{"compound": "Cu₂S₃Si", "space_group": "#36", "system": "[100] axis strained uniaxially by +2%", "lab value": "unstrained Cu2S3Si (Cc): band gap 2.56 eV (powder)", "method": "r2SCAN+rVV10", "calculated band gap [eV]": 1.55}
{"compound": "YScAu2Ge2", "space_group": "P3m1", "method": "r2SCAN meta-GGA", "E_f [eV per atom]": -0.87}
{"compound": "magnesium cadmium zinc sulfide MgCdZnS₃", "space_group": "#8", "method": "GGA-PBEsol", "me* [m_0]": 0.19}
{"compound": "ZrAg₅ intermetallic", "space_group": "#189", "method": "GGA-PBEsol", "C33 [GPa]": 200.7, "C44 [GPa]": 25.98, "direction-averaged ωp [eV]": 4.658, "basal-plane Drude plasma energy ħω_p [eV]": 4.952, "Drude plasma frequency for light polarized along c [eV]": 4.006, "(ρλ)_avg over directions [10⁻¹⁶ Ω m²]": 11.54}
{"compound": "ordered Ba₀.₅Ca₀.₅O", "space_group": "#123", "method": "HSE12", "average volume per atom [Å^3/atom]": 17.9}
{"compound": "Ta4Ni3", "space_group": "P6/mmm", "method": "EAM (force field)", "average volume per atom [Å^3/atom]": 14.7}
{"compound": "barium vanadium oxide Ba₂VO₄", "space_group": "#139", "system": "+2% (100) biaxial strain", "method": "r2SCAN meta-GGA", "remark": "doubtful: the gap is so narrow that the bands may be crossed or inverted", "calculated band gap [eV]": 0.11}
{"compound": "InGa3As4", "space_group": "Pm", "method": "DFT-LDA", "remark": "doubtful: it includes the strain energy of another functional's geometry", "E_f [eV per atom]": -0.27}
{"compound": "Al₂BrClS₂", "space_group": "#8", "system": "+2.4% (010) biaxial strain", "method": "HSE06+D3", "calculated band gap [eV]": 4.46}
{"compound": "MnPdNi₄ intermetallic", "space_group": "#216", "method": "mBEEF", "DOS within ~0.2 eV of EF [states/eV per atom]": 0.805, "largest single-site spin moment (m_max) [μ_B]": 4.086}
{"compound": "Hf₂Pt₂Se₇Te", "space_group": "#156", "method": "r2SCAN+rVV10", "E_f [eV per atom]": -0.97}
{"compound": "zinc phosphide ZnP₂", "space_group": "#33", "lab value": "ZnP2 (α, P41212): Debye temperature 465 K", "method": "GGA-PBEsol", "shear sound speed (polycrystalline) [km s⁻¹]": 3.507, "ΘD (elastic) [K]": 432.3}
{"compound": "F₆NO₂Ru", "space_group": "#65", "system": "pressure: 6 GPa", "method": "HSE06+D3(BJ)", "lowest q = 0 optical phonon frequency ν_opt (minus sign if imaginary) [1/cm]": -38.80}
{"compound": "rubidium gold copper selenide Rb₂AuCuSe₂", "space_group": "#12", "system": "[100] axis strained uniaxially by +2%", "method": "GGA-PBEsol", "lowest q = 0 optical phonon frequency ν_opt (minus sign if imaginary) [1/cm]": 27.23, "mean clamped-ion dielectric constant": 5.113, "orientationally averaged refractive index in the long-wavelength limit": 2.261}
{"compound": "CdHgZn2S4", "space_group": "I-4", "method": "Stillinger-Weber (force field)", "C44 [GPa]": 32.91, "Voigt-Reuss-Hill Poisson ratio ν_VRH": 0.329, "aggregate compressional wave velocity VP [km s⁻¹]": 4.573, "shear sound speed (polycrystalline) [km s⁻¹]": 2.308, "ΘD (elastic) [K]": 273.8}
{"compound": "Ca₂LiNTe", "space_group": "#123", "method": "PET-MAD-S 1.6+D3(BJ) (machine-learned potential)", "lowest q = 0 optical phonon frequency ν_opt (minus sign if imaginary) [1/cm]": 112.3}
{"compound": "MgY2F8", "space_group": "C2/m", "system": "+3% uniaxial strain along [010], other dimensions held", "method": "DFT-LDA", "energy difference ΔE with respect to the unstrained lattice [meV per atom]": 7.627, "uniaxial stress (+ tensile, − compressive) [GPa]": 6.440}
{"compound": "In2AlNAs2", "space_group": "Cm", "method": "r2SCAN meta-GGA", "lowest q = 0 optical phonon frequency ν_opt (minus sign if imaginary) [1/cm]": 69.30}
{"compound": "Cl₆CsLiTe", "space_group": "#149", "system": "pressure: 4 GPa", "method": "GGA-PBEsol", "lowest q = 0 optical phonon frequency ν_opt (minus sign if imaginary) [1/cm]": -40.67, "mean clamped-ion dielectric constant": 3.814, "orientationally averaged refractive index in the long-wavelength limit": 1.953, "signed birefringence (nε − nω)": -0.051}
{"compound": "LaScOs intermetallic", "space_group": "#129", "method": "GGA-PBEsol", "average volume per atom [Å^3/atom]": 22.5}
{"compound": "AsClSr₂", "space_group": "#166", "system": "+3% (0001) biaxial strain", "method": "GGA-PBEsol", "lowest q = 0 optical phonon frequency ν_opt (minus sign if imaginary) [1/cm]": 78.74, "mean clamped-ion dielectric constant": 5.923, "orientationally averaged refractive index in the long-wavelength limit": 2.434}
{"compound": "MgCu2SnSe4", "space_group": "I-4", "system": "+1.5% shear strain between [110] and [001]", "method": "HSE06 hybrid DFT", "calculated band gap [eV]": 0.95}
{"compound": "spinel MgO₄V₂", "system": "[001] axis strained uniaxially by -1.6%", "method": "r2SCAN meta-GGA", "remark": "not the ground state; doubtful: the result may have an error that comes from the set-up or the analysis; without LO-TO splitting", "highest Γ-point phonon frequency [1/cm]": 703}
{"compound": "CsLaS2O8", "space_group": "P-3m1", "method": "AM05", "calculated band gap [eV]": 4.76}
{"compound": "Hf₂La₂O₅Se₂", "space_group": "#139", "method": "r2SCAN meta-GGA", "remark": "without LO-TO splitting", "highest Γ-point phonon frequency [1/cm]": 864}
{"compound": "ordered Mg₀.₅Cd₀.₅Te", "space_group": "#115", "system": "-1.5% (001) biaxial strain", "method": "PET-MAD-S 1.6 (machine-learned potential)", "average volume per atom [Å^3/atom]": 34.1}
{"compound": "CuZnGa intermetallic", "space_group": "#189", "system": "in the unit cell of IrZnGa", "method": "LAK", "remark": "doubtful", "DOS within ~0.2 eV of EF [states/eV per atom]": 0.232}
{"compound": "rubidium potassium silver antimonide RbKAgSb", "space_group": "#40", "method": "GGA-PBEsol", "bulk modulus B0 [GPa]": 18}
{"compound": "NiIn2SnBi", "space_group": "P3m1", "method": "PBEsol+DMFT", "largest paramagnetic-state d-shell local moment at long times [μ_B]": 0.053, "largest instantaneous d-shell magnetic moment [μ_B]": 0.950, "QP mass enhancement": 1.089}
{"compound": "scandium silver telluride ScAgTe₂", "space_group": "#113", "method": "r2SCAN meta-GGA", "cell length a [Å]": 6.933, "c-axis lattice parameter [Å]": 4.480, "mass per unit volume [g/cm3]": 6.293, "⟨dNN⟩ [Å]": 2.846}
{"compound": "HfTiZrSn", "space_group": "P4mm", "system": "on the lattice of HfTiNbSn", "method": "HSE06 hybrid DFT", "calculated band gap [eV]": 0.00}
{"compound": "RhPdZn2", "space_group": "P4/mmm", "method": "GGA-PBEsol", "remark": "doubtful", "Fermi-surface average of vF [10⁵ m/s]": 7.645}